* N₆NbTa₅ (P6̄2m): PBEsol (remark: without LO-TO splitting) highest optical phonon frequency at Γ 711 cm⁻¹
* (100)-oriented Al₂As₃Ga surface (I4̄m2), 8.0 Å film: PBE conduction band minimum below the vacuum level 4.09 eV
* zinc-blende ZnS: PBEsol+D3(BJ) bulk modulus B_0 98 GPa; vs measured: bulk modulus 76.6 GPa (β)
* MnFe2Ni3 (P2/m), (001) surface, 18.2 Å film: PBEsol surface energy 2.53 J/m²
* AlIn₂O₆Sc (R3): PBEsol G_VRH 85.90 GPa, E_Hill 222.5 GPa, C11 330.8 GPa, C12 153.2 GPa, C13 111.0 GPa, C33 247.8 GPa
* Ru2PAs (Pmn21): SevenNet-0 (machine-learned potential) formation energy from the elements -0.45 eV/atom
* luzonite AlAs₄Ga₃: PBE bulk modulus B_0 63 GPa
* In3Ga2P4As (Imm2), (010) surface, 6.1 Å film: PET-OMAD-S+D3(BJ) (machine-learned potential) surface energy 1.01 J/m²
* AsAuCa (P6₃/mmc), neutral vacancy on the gold sublattice (VAu), 24-atom cell, from the pure elements: PBE (remark: doubtful: it includes the strain energy of another functional's geometry) energy of formation 0.23 eV
* (112̄0)-oriented C₄Si₃Sn surface (P3m1), 8.0 Å film: PBEsol ionisation energy 5.03 eV
* Sb2SeTe2 (R3m), sheet, 2 layers: GLLB-SC calculated energy gap 0.68 eV; vs measured: bulk Sb2SeTe2 (alloy, R-3m): band gap 0.42 eV (98 K, FTIR)
* (112̄0)-oriented BiLi₂NbO₆ surface (R3̄), 7.9 Å film: HSE06@PBE conduction band minimum below the vacuum level 5.92 eV